AgNCO (Cmcm, #63) by DD-r2SCANH+SOC => calculated electronic band gap 4.07 eV [experiment: optical gap 4.0 eV (optical)]
Pb2Mg6Se4Te3S (Fmm2, #42), biaxially strained by -2% in the (001) plane by hybrid DFT (HSE06) => calculated electronic band gap 1.92 eV